Cs2AgAuI3Cl3 (No. 38), Amm2 site ordering, fraction of unlike pairs = 67% by PET-OMat-S+D3(BJ) (machine-learned potential) => highest zone-centre vibration of the computed cell 312.4 cm⁻¹, energy relative to the Fmm2 order -5.515 meV/atom
PtNiGeSi (No. 31) by DFT (LDA) => volume 13.9 Å³ per atom
ordered Mg0.5Zn0.5Cl2 (No. 115), ε_[110] = +1%, uniaxial by r²SCAN+D3(BJ) => volume 24.5 Å³ per atom
HfSnO4 (No. 166) by MACE-MPA-0 (machine-learned potential) => volume 11.0 Å³ per atom
ordered CdSe0.8Te0.2 (No. 119) by r²SCAN+rVV10 => energy of formation -0.66 eV per atom
wurtzite indium(III) arsenide by GFN1-xTB (tight binding) => volume 28.1 Å³ per atom [observed: InAs (F-43m): volume 27.79 Å³/atom (diffraction)]
PtSSe (No. 156), P3m1 site ordering, fraction of unlike pairs = 12% by rev-vdW-DF2 (remark: doubtful: the gap is so narrow that the bands may be crossed or inverted) => calculated band gap 0.08 eV
AgCuMg2 (P4/mmm) by DFT (LDA) => density of states within about 0.2 eV of the Fermi level 0.296 states/eV per atom, mean Fermi velocity 11.10 10⁵ m/s
Ba2NbSnO6 (P4/mmm) by DFT-PBEsol => volume 14.3 Å³ per atom
CrTiCN (No. 123) by DFT (LDA) => density of states within about 0.2 eV of the Fermi level 0.712 states/eV per atom, mean Fermi velocity 3.162 10⁵ m/s, largest spin moment on one atom 0.000 μB
B2 RhFe (No. 221) by DFT-PBE => net moment 2.08 μB per atom [observed: saturation moment per atom 1.85 μB (CsCl-type, polycrystal, 52.0 at.% Rh; high-temperature ferromagnetic phase, extrapolated to 0 K, magnetization)]
ZnSiS3, free-standing 2D crystal by DFT (LDA) => density of states within about 0.2 eV of the Fermi level 0.218 states/eV per atom
purple plague (AuAl2) (No. 225), +1.6% [001] uniaxial strain, lateral dimensions fixed by DFT-PBE (remark: without LO-TO splitting) => top optical phonon 246 cm⁻¹
SrAl2SnO6 (R32) by DFT-PBEsol => density 5.687 g/cm³, mean distance to the nearest neighbour 1.962 Å, lattice constant a 5.264 Å, lattice constant c 13.01 Å, mean distance from the Sr site to its 12 nearest neighbours 2.671 Å
Ca2CuO2Cl2 (calcium copper oxychloride) (No. 139), strained +1.2% in shear between [110] and [001] by MACE-MPA-0 (machine-learned potential) => energy relative to the unstrained cell 0.175 meV/atom, shear stress 0.275 GPa
zinc-blende ZnSe (F-43m) by HSE03 => calculated smallest direct gap 2.309 eV [observed: band gap 2.58 eV (sphalerite, at Γ)]
hcp Ni (P63/mmc), +1.5% biaxial strain in the (0001) plane by revPBE => net moment 0.66 μB per atom [observed: unstrained Ni (fcc, Fm-3m): saturation moment per atom 0.61 μB (0 K)]
SbTe4 (No. 124), -2.25% equibiaxial strain in (001), other strain components zero by DFT-PBE => mean distance to the nearest neighbour 2.954 Å, shortest distance from Te to its first shell of neighbours 2.888 Å, longest distance from Te to its first shell of neighbours 2.888 Å
MnFe2CoNi8 (No. 12), ε_[100] = +1%, uniaxial by DFT-PBE => calculated band gap 0.00 eV
FeNiB2 (No. 38), ε_[010] = -1%, uniaxial by MACE-MPA-0 (machine-learned potential) => energy relative to the unstrained cell 0.485 meV/atom, uniaxial stress, positive in tension -2.035 GPa
ordered Sn0.25Si0.75O2 (No. 5) by rigid-ion Morse (force field) => lowest optical phonon at the zone centre (negative if imaginary) 87.42 cm⁻¹
Ti2NbVN4 (R3m) by DFT-PBEsol => calculated band gap 0.00 eV
half-Heusler yttrium palladium bismuthide by SevenNet-0 (machine-learned potential) => lowest optical phonon at the zone centre (negative if imaginary) 116.6 cm⁻¹
NaTiNBr (No. 160), +2% equibiaxial strain in (11-20), other strain components zero by CHGNet 0.3.0 (machine-learned potential) => energy relative to the unstrained cell 4.518 meV/atom, mean in-plane stress, positive in tension 1.852 GPa